Computed values

r2SCAN meta-GGA predicts that K4NiSn4 in P42/n has a ρ$_{calc}$ of 3.54 g/cm^3, an energy relative to competing phases of 98 meV atom⁻¹ and an atomisation energy per atom of 2.58 eV/atom.
r2SCAN meta-GGA predicts that Mn2Ga3 in I4/mmm has a largest site-resolved magnetic moment of 3.29 Bohr magnetons, a magnetic polarization J of 0.00 T, a magnitude of the spin polarization at the Fermi level of 0.0 % and an energy of the lowest non-ferromagnetic order relative to the ferromagnetic state of -35.4 meV per magnetic atom.
r2SCAN meta-GGA predicts that Pt$_{2}$HgI$_{6}$ in C2/m has an ion-clamped dielectric constant (r²SCAN) of 5.99.
r2SCAN meta-GGA predicts that Cr$_{3}$OsO$_{8}$H$_{2}$ in C2/m has an atomic volume of 9.0 Å^3/atom.
r2SCAN meta-GGA predicts that PbLi$_{4}$O$_{4}$ in Cmcm has an atomic volume of 10.8 Å^3/atom. As measured, it has a volume of 10.99 Å³/atom (diffraction).
DFT (PBE) predicts that CuH$_{4}$TeO$_{6}$ in C2 has a magnetization M of 0.00 μ_B/atom.
r2SCAN meta-GGA gives Mn$_{4}$LaCsN$_{4}$ in P4/mmm a magnetization M of 0.00 μ_B/atom.
DFT (PBE) gives Lu$_{2}$O$_{3}$ in C2/m a ΔH$_{f}$ of -3.37 eV/atom. Experiment gives Lu2O3 (Ia-3) a formation enthalpy of -1877 kJ/mol (powder, 298.15 K, assessed combustion calorimetry).
r2SCAN+rVV10 gives TcK$_{2}$Cl$_{6}$ in P2$_{1}$/c a ΔH$_{f}$ of -1.71 eV/atom.
r2SCAN+rVV10 gives Lu$_{3}$H$_{2}$O$_{3}$F in P4$_{2}$mc an atomic volume of 11.6 Å^3/atom.
r2SCAN+rVV10 gives PtCoS$_{2}$Br$_{2}$ in R$\bar{3}$m a ρ$_{calc}$ of 6.10 g/cm^3, an energy relative to competing phases of 18 meV atom⁻¹ and an atomisation energy per atom of 3.89 eV/atom.
r2SCAN meta-GGA gives Al$_{2}$La$_{2}$SrO$_{7}$ in I4mm an atomic volume of 11.9 Å^3/atom.
DFT (PBE) predicts that Au$_{4}$Zr in I4/m has a ΔH$_{f}$ of -0.44 eV/atom.
DFT (PBEsol) predicts that Ti$_{2}$HfScN$_{5}$ in Cm has a magnetization M of 0.00 μ_B/atom.
r2SCAN+rVV10 predicts that SnHgCs$_{2}$Po$_{4}$ in I$\bar{4}$2m has a ρ$_{calc}$ of 7.20 g/cm^3 and an atomisation energy per atom of 2.52 eV/atom.
r2SCAN+rVV10 predicts that ThSi2 in I41/amd has a ρ$_{calc}$ of 7.83 g/cm^3, an energy relative to competing phases of 14 meV atom⁻¹, an atomisation energy per atom of 5.96 eV/atom and an electronic DOS g(E$_{F}$) of 0.68 per eV per atom. Measurements on ThSi2 (I41/amd) find a density of 7.9 g/cm³ (tetragonal, 298 K).